Crystal  Symmetry  Case  Method  Result  observed
aluminum nitride  -  neutral vacancy on the nitrogen sublattice in a sheet, 32-atom supercell  DFT (r2SCAN)  net spin moment of the cell 1 μB; largest spin moment on one atom 0.010 μB  -
(010) Ga₃AlP₃As surface  Cm, #8  5.9 Å thick layer  DFT (PBEsol)  ionization energy 5.39 eV  -
(100) beta-gallium oxide surface  C2/m, #12  18.2 Å thick layer  PW91  electron affinity 5.19 eV  electron affinity = 4 eV (single crystal, (100) face, photoemission spectroscopy)
2H-CuScO2  P63/mmc  (11-20) surface, 6.4 Å film  DFT (PBEsol)  mean distance to the nearest neighbour 1.860 Å; distance between the film's outermost nuclei 4.754 Å; shortest distance between two atoms 1.809 Å  -